Calculated properties

GeSSr3 (P3m1) (+1% biaxial strain in the (0001) plane) was studied in PBEsol, where its computed smallest direct gap equals 0.669 eV.

AlGa2N3 (I-4m2) (+1.5% shear strain between [100] and [001]) was studied in PBE, where its computed band gap equals 2.5 eV. In the lab, AlGa2N3 (alloy, P63mc) shows a band gap of 4.09 eV (film, photoluminescence peak).

Within PBEsol, ordered W0.5Mo0.5Si2 (P4/mmm) (+2% uniaxial strain along [110]) is found to have a lattice constant a of 3.227 Å, a lattice constant c of 7.798 Å, a density of 8.021 g/cm³, a mean distance to the nearest neighbour of 2.583 Å, a shortest distance from Si to its first shell of neighbours of 2.564 Å and a longest distance from Si to its first shell of neighbours of 2.659 Å.

HgSn2ZnO4 (Imm2) (at 3 GPa) was studied in r²SCAN+rVV10, where its volume equals 15 Å³ per atom.

B2GaSb3 (Cc) was studied in PBEsol, where its electron effective mass equals 0.28 electron masses.

Within PBEsol, HfSnS4 (R-3m) is found to have a density of states within about 0.2 eV of the Fermi level of 0.513 states/eV per atom.

Within LDA, Ga2Se2Te (R-3m) (remark: without LO-TO splitting) is found to have a highest zone-center phonon of 228 cm⁻¹.

Within PBEsol, Ta2NbN3 (Pmm2) is found to have a lattice constant a of 2.892 Å, a lattice constant b of 8.982 Å, a lattice constant c of 5.186 Å, a density of 12.25 g/cm³, a mean distance to the nearest neighbour of 2.071 Å and a shortest distance from Ta to its first shell of neighbours of 2.026 Å.

Within r²SCAN+D3(BJ), GaSeTeTl (P-6m2) is found to have a volume of 31 Å³ per atom.

Al4NP3 (P-43m) was studied in PBEsol, where its lowest optical phonon at the zone centre (negative if imaginary) equals 145.1 cm⁻¹.

ordered Sn0.25Si0.25Ge0.5 (P-4m2) (-0.75% biaxial strain in the (100) plane) was studied in GFN1-xTB (tight binding), where its volume equals 25 Å³ per atom.

Within PBEsol, γ-tungsten(VI) oxide (+1.6% biaxial strain in the (001) plane, other dimensions held) is found to have an energy relative to the unstrained cell of 3.084 meV/atom and a mean in-plane stress, positive in tension of 3.168 GPa.